First-principles data

* tetragonal BaScP (P4/nmm), (101) facet, 7.8 Å film: DFT (r2SCAN) near-Fermi-level density of states (DOS, window half-width ≈ 0.2 eV) 1.244 states/eV per atom
* tetragonal NiAl₂ (I4/mmm), (100) facet, 4.0 Å film: HSE03 near-Fermi-level density of states (DOS, window half-width ≈ 0.2 eV) 0.524 states/eV per atom
* Ag3Cu7 (P4/mmm), (110) surface, 6.0 Å film: r²SCAN+rVV10 (remark: doubtful) near-Fermi-level density of states (DOS, window half-width ≈ 0.2 eV) 0.413 states/eV per atom
* Ru₃CoAl₄, (100) slab, about 8 Å thick ({110} on the underlying cubic axes), with Si for the outermost Al: DFT (r2SCAN) (remark: doubtful) near-Fermi-level density of states (DOS, window half-width ≈ 0.2 eV) 0.436 states/eV per atom
* hexagonal ScAuSn (P6₃mc), (101̄0) facet, 3.9 Å film: r²SCAN+D3(BJ)-ATM near-Fermi-level density of states (DOS, window half-width ≈ 0.2 eV) 1.013 states/eV per atom
* monoclinic Pd₈Au₂Te (C2/m), (100) facet, 20.6 Å film: hybrid DFT (HSE06) near-Fermi-level density of states (DOS, window half-width ≈ 0.2 eV) 0.424 states/eV per atom
* Ba4LaO5 (I4): DFT (r2SCAN) near-Fermi-level density of states (DOS, window half-width ≈ 0.2 eV) 0.211 states/eV per atom
* tetragonal Y₂PtIn (P4/mmm): DFT (PBEsol) near-Fermi-level density of states (DOS, window half-width ≈ 0.2 eV) 0.651 states/eV per atom, average vF 4.580 10⁵ m/s, arithmetic mean of the Voigt and Reuss shear moduli 31.48 GPa, polycrystalline Young's modulus (Hill) 83.77 GPa, single-crystal elastic constant C11 124.9 GPa, single-crystal elastic constant C12 60.44 GPa
* tetragonal Ti₄MoN₄ (I4/m): DFT (r2SCAN) near-Fermi-level density of states (DOS, window half-width ≈ 0.2 eV) 0.295 states/eV per atom
* hexagonal BaPdIn (P6̄2m), (101̄0) facet, 20.1 Å film: HISS near-Fermi-level density of states (DOS, window half-width ≈ 0.2 eV) 0.407 states/eV per atom
* TaCrN (P31m): hybrid DFT (HSE06) near-Fermi-level density of states (DOS, window half-width ≈ 0.2 eV) 0.409 states/eV per atom
* Sr2Ni3, (100) film, about 8 Å thick: SOGGA near-Fermi-level density of states (DOS, window half-width ≈ 0.2 eV) 1.192 states/eV per atom
* rhombohedral Ni₃Au₂In₂ (R3̄m), (0001) facet, 20.0 Å film: HSEsol near-Fermi-level density of states (DOS, window half-width ≈ 0.2 eV) 0.359 states/eV per atom
* tetragonal Rh₂CoSb: rVV10 near-Fermi-level density of states (DOS, window half-width ≈ 0.2 eV) 0.409 states/eV per atom, average vF 4.683 10⁵ m/s, spin polarization near the Fermi level -3.32 %, largest local spin magnetic moment μ_spin 1.603 μ_B; vs experiment: ordered moment = 1.95 μB (single crystal, for Co, 25 K, XMCD sum rules)
* tetragonal PdZrAs₂ (P4/nmm), (100) facet, 13.5 Å film: r²SCAN+SOC near-Fermi-level density of states (DOS, window half-width ≈ 0.2 eV) 0.544 states/eV per atom
* Pt3In (P63/mmc), (0001) surface, 4.6 Å film: WC near-Fermi-level density of states (DOS, window half-width ≈ 0.2 eV) 1.064 states/eV per atom
* hexagonal Ti₃Ni₃GeSi₂ (P6̄2m), (101̄0) facet, 21.0 Å film: DFT-LDA near-Fermi-level density of states (DOS, window half-width ≈ 0.2 eV) 0.712 states/eV per atom
* tetragonal TaPd₅Zn₄ (P4/mmm), (110) facet, 8.0 Å film: hybrid DFT (HSE06) near-Fermi-level density of states (DOS, window half-width ≈ 0.2 eV) 0.373 states/eV per atom
* cubic MgZrNi₂ (Fm3̄m): hybrid DFT (HSE06) near-Fermi-level density of states (DOS, window half-width ≈ 0.2 eV) 0.523 states/eV per atom, average vF 6.056 10⁵ m/s
* tetragonal ThNiSi (I4₁md), (100) facet, 8.1 Å film: DFT-LDA near-Fermi-level density of states (DOS, window half-width ≈ 0.2 eV) 0.825 states/eV per atom
* monoclinic MnAlTe₄ (P2/m), 2D sheet, 1 layer: r²SCAN+rVV10 (remark: doubtful) near-Fermi-level density of states (DOS, window half-width ≈ 0.2 eV) 0.360 states/eV per atom
* trigonal Ni₂AuCuSn₄ (P3̄m1): r²SCAN+rVV10 near-Fermi-level density of states (DOS, window half-width ≈ 0.2 eV) 0.403 states/eV per atom
* Y2GaSi2 (Immm), (100) surface, 6.0 Å film: SCAN+rVV10 near-Fermi-level density of states (DOS, window half-width ≈ 0.2 eV) 0.710 states/eV per atom
* hexagonal SrPtGa (P6̄m2), (112̄0) facet, 4.3 Å film: hybrid DFT (HSE06) (remark: doubtful) near-Fermi-level density of states (DOS, window half-width ≈ 0.2 eV) 0.372 states/eV per atom
* tetragonal Ru₄Ir₄Ni (I4/mmm): hybrid DFT (HSE06) near-Fermi-level density of states (DOS, window half-width ≈ 0.2 eV) 0.639 states/eV per atom
* orthorhombic La₂InGe (Amm2), (110) facet, 9.4 Å film: HISS near-Fermi-level density of states (DOS, window half-width ≈ 0.2 eV) 0.599 states/eV per atom
* La₂PdCuO₆, (112̄0) slab, about 8 Å thick, with S for the outermost O: hybrid DFT (HSE06) (remark: doubtful: a missing or small moment may come from starting with too little spin, or none) near-Fermi-level density of states (DOS, window half-width ≈ 0.2 eV) 0.136 states/eV per atom
* rhombohedral PtPd₂Ge₄ (R3̄m), (112̄0) facet, 9.8 Å film: optB88-vdW near-Fermi-level density of states (DOS, window half-width ≈ 0.2 eV) 0.364 states/eV per atom
* monoclinic Ta₃NbV (C2/m), (100) facet, 13.2 Å film: r²SCAN+SOC near-Fermi-level density of states (DOS, window half-width ≈ 0.2 eV) 1.466 states/eV per atom
* monoclinic WReS₄ (Cm), 2D sheet, 1 layer: MS-PBEl near-Fermi-level density of states (DOS, window half-width ≈ 0.2 eV) 0.518 states/eV per atom
* ZrTiN2 (P-3m1), (10-10) surface, 9.0 Å film: DFT-LDA near-Fermi-level density of states (DOS, window half-width ≈ 0.2 eV) 0.443 states/eV per atom
* Rh5Zn, (101) film, about 10 Å thick ({331} on the underlying cubic axes), with Pt for the outermost Rh: DFT (PBEsol) near-Fermi-level density of states (DOS, window half-width ≈ 0.2 eV) 1.249 states/eV per atom